Simulation summary

We ran LAK on orthorhombic O1 Ta1 Te1 [No. 65] (remark: doubtful: it includes the strain energy of another functional's geometry) and found that its formation energy from the elements is -1.22 eV per atom.
When tetragonal Pb2 S1 Se1 [No. 115] is calculated with r2SCAN (remark: doubtful), the formation energy from the elements is -0.43 eV per atom.
We ran PBEsol on RhAl [P3m1] and found that its formation energy from the elements is -0.37 eV per atom. In the lab, RhAl (Pm-3m) shows a formation enthalpy of -212.7 kJ/mol (powder, direct synthesis calorimetry).
When orthorhombic As1 Co1 V1 [No. 62] is calculated with PBE, the formation energy from the elements is -0.43 eV per atom.
We ran RPBE on Ta5WN3 [Cm] (remark: doubtful: it includes the strain energy of another functional's geometry) and found that its formation energy from the elements is -0.66 eV per atom.
We ran MACE-MPA-0 (machine-learned potential) on rhombohedral Ge1 O12 Si1 Sn2 Zn4 [No. 146] and found that its formation energy from the elements is -1.78 eV per atom.
When rhombohedral As1 Ga2 N3 [No. 146] is calculated with AM05 (remark: doubtful: it includes the strain energy of another functional's geometry), the formation energy from the elements is 0.13 eV per atom.
We ran TPSS on HfZrTi2O8 [C2/m] (remark: doubtful: it includes the strain energy of another functional's geometry) and found that its formation energy from the elements is -3.26 eV per atom.